Computed values

Compound  Space group  Theory  Result  measured
phenakite-type Li$_2$MoO$_4$  -  revPBE+D3  cell parameter a 14.323 angstrom; unit-cell edge length c 9.569 angstrom  a = 14.24 Å
KSb$_5$S$_8$  Pc, no. 7  PBE0  cell parameter a 8.481 angstrom; cell length b 19.842 angstrom; unit-cell edge length c 12.531 angstrom; lattice parameter β 132.18 deg  -
UO  Fm$\bar{3}$m, no. 225  PBE+D3  cell parameter a 4.824 angstrom  a = 4.92 Å (NaCl type, 298 K)
CsPbI2Br  Pnma  rev-vdW-DF2  cell parameter a 9.043 angstrom; cell length b 11.655 angstrom; unit-cell edge length c 8.495 angstrom  -
HoAu3  Pmmn  vdW-DF3-opt2  cell parameter a 4.986 angstrom; cell length b 6.094 angstrom; unit-cell edge length c 5.098 angstrom  a = 4.966, b = 6.06, c = 5.086 Å (diffraction, on the paper's own axes)
YCu$_2$  Imma, no. 74  PBE0  cell parameter a 4.310 angstrom; cell length b 6.869 angstrom; unit-cell edge length c 7.379 angstrom  a = 4.308, b = 6.891, c = 7.303 Å (diffraction, on the paper's own axes)
Th$_3$N$_4$  R$\bar{3}$m, no. 166  rev-vdW-DF2  cell parameter a 3.875 angstrom; unit-cell edge length c 27.196 angstrom  a = 3.871, c = 27.385 Å (hR7)
Cs$_2$AgBiBr$_6$ double perovskite  -  optB86b-vdW  cell parameter a 11.269 angstrom  a = 11.25 Å (cubic double perovskite, powder X-ray diffraction)
spinel CdCr$_2$S$_4$  Fd$\bar{3}$m, no. 227  rVV10  cell parameter a 10.357 angstrom  a = 10.21 Å (spinel)
BaHo2CuO5  Pnma  r²SCAN+D4  cell parameter a 12.074 angstrom; cell length b 5.622 angstrom; unit-cell edge length c 7.085 angstrom  a = 12.182, b = 5.663, c = 7.134 Å (diffraction, on the paper's own axes)
TbB$_2$  P6/mmm, no. 191  DFT (r2SCAN)  cell parameter a 3.302 angstrom; unit-cell edge length c 3.904 angstrom  a = 3.28, c = 3.86 Å (hexagonal)
zincblende GaN  F$\bar{4}$3m, no. 216  PBE+D3  cell parameter a 4.517 angstrom  a = 4.53 Å (zincblende)
MAX-phase V$_2$GeC  -  optB86b-vdW  cell parameter a 2.993 angstrom; unit-cell edge length c 12.097 angstrom  a = 2.999, c = 12.242 Å (293 K, powder XRD)
CsCdInTe3  C2/c  DFT (r2SCAN)  cell parameter a 12.718 angstrom; cell length b 12.719 angstrom; unit-cell edge length c 24.747 angstrom; lattice parameter β 97.40 deg  -
beta-FeSO$_4$  -  DFT (PBEsol)  cell parameter a 8.685 angstrom; cell length b 6.706 angstrom; unit-cell edge length c 4.812 angstrom  a = 8.704, b = 6.801, c = 4.787 Å (293 K, diffraction, on the paper's own axes)
Magnéli phase V5O9  P-1  vdW-DF-cx  cell parameter a 5.445 angstrom; cell length b 6.990 angstrom; unit-cell edge length c 8.326 angstrom; α 69.15 deg; lattice parameter β 75.23 deg; γ 70.87 deg  a = 5.47 Å (four-circle X-ray diffraction, on the paper's own axes)
cubic BaF2  Fm-3m  AM05  cell parameter a 6.178 angstrom  a = 6.2 Å (cF12)
A15 V$_3$Sn  -  revPBE+D3  cell parameter a 4.861 angstrom  a = 4.98 Å (diffraction)
rocksalt MnO  -  vdW-DF2  cell parameter a 4.521 angstrom  a = 4.445 Å (rocksalt, 300 K, diffraction)
Eu3Fe5O12  Ia-3d  DFT (PBE)  cell parameter a 12.535 angstrom  a = 12.498 Å (garnet)
BiMn2O5  Pbam  vdW-DF-cx  cell parameter a 7.438 angstrom; cell length b 8.570 angstrom; unit-cell edge length c 5.708 angstrom  a = 7.54, b = 8.534, c = 5.766 Å (diffraction, on the paper's own axes)
hauerite (MnS$_2$)  Pa$\bar{3}$, no. 205  rVV10  cell parameter a 5.591 angstrom  a = 6.1 Å (cubic)
orthorhombic perovskite TbScO$_3$  -  DFT (LDA)  cell parameter a 5.656 angstrom; cell length b 7.780 angstrom; unit-cell edge length c 5.356 angstrom  a = 5.454, b = 5.723, c = 7.915 Å (orthorhombic perovskite, single crystal, Pbnm setting, on the paper's own axes)
Ta$_2$AlC MAX phase  P6$_3$/mmc, no. 194  B3LYP  cell parameter a 3.119 angstrom; unit-cell edge length c 13.845 angstrom  a = 3.07, c = 13.8 Å (MAX phase)